Computed values

According to HSE06+BSE, Ca2Ti2SnO8 (C2/m) (+3% uniaxial strain along [001], other dimensions held) has an E_b (lowest direct exciton) of 1.042 eV, an optical gap (lowest bright exciton) of 3.807 eV and a n_BSE(589 nm) of 2.152.
At the r²SCAN level, Li2HgSiSe3Te (P1) (P1 order with 50% unlike pairs) shows a formation energy from the elements of -0.75 eV per atom.
At the GGA-PBEsol level, Mg2CuGaSe4 (I-4) (at 2 GPa) shows a threshold energy for strong absorption (10 per micrometer) of 2.204 eV, a reflectance at 589 nm of 27.35 %, a refractive index n (λ = 589 nm) of 3.158, an optical constant k at λ = 589 nm of 0.317, a refractive index n (λ = 193 nm) of 2.159 and an optical constant k at λ = 193 nm of 2.210.
According to LDA, V2PdAuS4 (P312) (+1% uniaxial strain along [0001]) has a mean density of states in a window of roughly ±0.4 eV centred on E_F of 0.484 states/eV per atom.
According to r2SCAN+D3(BJ), SeO3 (P-421c) (at 2 GPa) has a ΔV/V of -8.302 %.
At the r2SCAN+rVV10 level, Rh2RuAl4 (R3m) (+1% biaxial strain in the (0001) plane) shows an energy relative to the unstrained structure of 2.965 meV atom⁻¹ and an avg. in-plane stress (+ = tension) of 3.186 GPa.
According to GW (G₀W₀@HSE06), SiCl4 (silicon tetrachloride) (I-43m) (at 2 GPa) has a calculated direct band gap of 9.734 eV.
According to r²SCAN, inverse Heusler Mn2CoGe (F-43m) has a mean density of states in a window of roughly ±0.2 eV centred on E_F of 1.148 states/eV per atom, an average v_F of 2.493 10⁵ m/s, a spin polarization near the Fermi level of -58.73 % and a maximum spin magnetic moment on a single atom of 3.055 μ_B.
According to r²SCAN, C2Si3 (Imma) (remark: doubtful) has a mean density of states in a window of roughly ±0.2 eV centred on E_F of 0.163 states/eV per atom.
According to MACE-MPA-0+D3(BJ) (machine-learned potential), IrIn6O12 (R-3) has a volume of 12.5 Å³ per atom.
At the r2SCAN+rVV10 level, FeB (iron monoboride) (P-6m2) (+1.5% uniaxial strain along [1-100]) shows a calculated band-gap energy of 0.00 eV. As measured, unstrained FeB (Pnma) has a band gap of 0 eV (a metal, no gap).
At the r²SCAN level, RbSnBi (P63mc) shows a G_Hill of 12.44 GPa, an E_VRH of 31.29 GPa, an elastic modulus C11 of 40.66 GPa, an elastic modulus C12 of 16.44 GPa, an elastic modulus C13 of 12.59 GPa and an elastic modulus C33 of 31.34 GPa.
At the rMS-RPBEl level, Cs3AlF6 (cesium hexafluoroaluminate) (I4/m) shows a calculated band-gap energy of 7.28 eV.
According to rev-vdW-DF2, WMo3Se3Te5 (P3m1) has a volume of 23.5 Å³ per atom.
At the LDA level, NaLiRu2O6 (C2) (remark: doubtful: it includes the strain energy of another functional's geometry) shows a formation energy from the elements of -1.50 eV per atom.
According to GGA-PBEsol, Ba2Ru3O8 (C2/m) (-2.4% biaxial strain in the (001) plane) has a mean density of states in a window of roughly ±0.4 eV centred on E_F of 0.633 states/eV per atom, an energy relative to the unstrained structure of 5.532 meV atom⁻¹ and an avg. in-plane stress (+ = tension) of -2.251 GPa.
At the GW (G₀W₀@r2SCAN) level, H4NiO2I2 (Pmna) (at 2.5 GPa) (remark: doubtful) shows a refractive index n (λ = 193 nm) of 1.879.
At the GGA-PBEsol level, C4H12CdI2N4Se4 (Fdd2) (remark: doubtful: it includes the strain energy of another functional's geometry) shows a formation energy from the elements of -0.17 eV per atom.
According to SOGGA, PtAg2CuIn2 (P3m1) has a volume of 16.7 Å³ per atom.
According to HSEsol, AlB2-type zirconium diboride (-2% uniaxial strain along [1-100]) has a calculated band-gap energy of 0.00 eV.
According to AM05, MgAu2Ga (P63/mmc) has a mean density of states in a window of roughly ±0.2 eV centred on E_F of 0.219 states/eV per atom.
According to r²SCAN, ZrTiSi2 (Pmm2) (at 9 GPa) has a mean density of states in a window of roughly ±0.4 eV centred on E_F of 0.487 states/eV per atom.
According to HSE06+D3(BJ), C6H2B2Cl2O4 (P-1) (remark: without LO-TO splitting) has a highest Γ-point phonon frequency of 3268 cm⁻¹.
At the SevenNet-l3i5 (machine-learned potential) level, Y4CSn2 (I4/mmm) (remark: without LO-TO splitting) shows a highest Γ-point phonon frequency of 421 cm⁻¹.
According to GLLB-SC, CaIrO3-type Al2O3 (Cmcm) (at 4.5 GPa) has a calculated direct band gap of 8.175 eV. Experimentally, Al2O3 (α (corundum), R-3c) at ambient pressure has a band gap of 9.0 eV (approximate value).
According to HSE, TaV2Ni6Hg3 (Cmmm) has a calculated band-gap energy of 0.00 eV.
According to PET-OMat-S (machine-learned potential), TaRh2 (Pnma) has a formation energy from the elements of -0.58 eV per atom.
At the HSE level, δ-tungsten mononitride (P-6m2) (+4.5% uniaxial strain along [0001], other dimensions held) shows a mean density of states in a window of roughly ±0.2 eV centred on E_F of 0.474 states/eV per atom, an average v_F of 7.858 10⁵ m/s, an energy relative to the unstrained structure of 42.90 meV atom⁻¹ and a tension-positive uniaxial stress of 30.55 GPa.
According to HSE, Ag2Al2S3Te (C2) (-0.8% uniaxial strain along [001]) has a cell parameter a of 12.09 angstrom, a lattice constant b of 5.832 angstrom, a c lattice constant of 5.980 angstrom, a density of 4.370 g cm⁻³, a mean nearest-neighbour (NN) spacing of 2.381 angstrom and a shortest bond length from Al to its first coordination sphere of 2.265 angstrom.
According to GGA-PBEsol, Sc2Rh4GaAl (P4/mmm) has a formation energy from the elements of -1.04 eV per atom.
At the MACE-MPA-0 (machine-learned potential) level, Ag2SbInSe4 (Ama2) (remark: without LO-TO splitting) shows a highest Γ-point phonon frequency of 208 cm⁻¹.
According to HSE06+D3(BJ), SnSeS (P-4m2) has a calculated band-gap energy of 1.14 eV. Experiment gives SnSeS (alloy, P-3m1) a band gap of 1.59 eV (nanostructure, diffuse reflectance).